Q: What does HSE06 give for a neutral Co-on-B antisite defect in scandium cobalt boride (Sc2Co6B) (Fm-3m, No. 225) (36-atom cell)?
A: The electronic density of states near the Fermi level (within about 0.4 eV) is 0.303 states/eV per atom, the spin polarisation near the Fermi level is -10.83 %, the total spin moment per cell is 29.88 μ_B and the largest atomic spin magnetic moment is 2.007 μ_B.

Q: What does HSE06 give for the (110) face of intermetallic Co2CuAl3 (P4/mmm, No. 123) (4.0 Å film) (remark: doubtful)?
A: The spin polarisation near the Fermi level is -10.56 %.

Task: estimate the MACE-MPA-0 (machine-learned potential) result for SrCa2As2P (Amm2, No. 38).
Answer: polycrystalline shear modulus in the Voigt-Reuss-Hill approximation 28.13 GPa, aggregate Young's modulus Y (VRH) 70.37 GPa, maximum phonon frequency at Γ (simulation cell) 301.9 cm⁻¹, energy relative to the composition-weighted average of Ca3As2P and Sr3As2P in their P-62m forms 8.081 meV/atom, polycrystalline Poisson's ratio ν (Hill average) 0.251 and vL (polycrystal) 4.872 km s⁻¹

Task: estimate the PET-MAD-S 1.6 (machine-learned potential) result for TaMo2BC (Pmc21).
Answer: volume per atom 11.5 A^3/atom

Task: estimate the PBEsol result for a neutral Ga vacancy in intermetallic NbV2Ga2 (C2/m, No. 12) (30-atom cell, from the pure elements).
Answer: formation enthalpy 3.13 eV

Q: What does PBEsol give for the (010) surface of Cu3O2F2 (P21/c) (6.0 Å film) (remark: doubtful)?
A: The vacuum work function is 5.61 eV.

Q: What does r²SCAN+D3(BJ) give for the (110) face of intermetallic ScPdAuZn (F-43m, No. 216) (11.3 Å film)?
A: The vacuum work function is 4.01 eV.

Q: What does LAK give for InGaAl3P5 (R3m)?
A: The harmonic mean of the directional hole effective masses is 0.410 m₀.

Q: What does PET-OMat-S (machine-learned potential) give for CsAgRuBr5Cl (P1, No. 1)?
A: The volume per atom is 38.0 A^3/atom.

Q: What does r2SCAN give for Sr2Cu2SbAs (Imma, No. 74)?
A: The electronic density of states near the Fermi level (within about 0.4 eV) is 0.094 states/eV per atom and the energy relative to the composition-weighted average of SrCuAs and SrCuSb in their P4/nmm forms is 8.425 meV/atom.

Task: estimate the LDA result for a thin film exposing the (11-20) face of intermetallic Pt7Ni2 (about 7 Å thick ({211} on the underlying cubic axes), with Au for the outermost Pt).
Answer: total magnetic moment per atom 0.26 μ_B/atom

Q: What does HSE12s give for a 2D form of Mo2S3Te (C2/m, No. 12) (1 layer) (remark: doubtful)?
A: The E_vac − E_CBM is 3.47 eV.

Q: What does PBEsol give for the (010) face of calcium vanadium oxide (Ca2VO4) (Pbam, No. 55) (4.6 Å film)?
A: The ionization energy is 2.21 eV.

Task: estimate the HSEsol result for the (101) face of intermetallic HfV2Ga4 (I4/mmm, No. 139) (8.0 Å film) (remark: doubtful: it includes the strain energy of another functional's geometry).
Answer: surface energy 1.86 J m⁻²

Q: What does DD-RSH-CAM give for Sb replacing Si in wurtzite-stannite MgCu2SiS4 (1 in 4) (remark: doubtful)?
A: The calculated largest gap near EF is 1.221 eV.
In experiments on undoped MgCu2SiS4 (Pmn21), the band gap is 3.2 eV (powder, UV/Vis/NIR diffuse reflectance).

Task: estimate the HSE06 result for the (11-20) face of indium gallium phosphide (InGa4P5) (R3m, No. 160) (7.8 Å film).
Answer: ionization energy 5.76 eV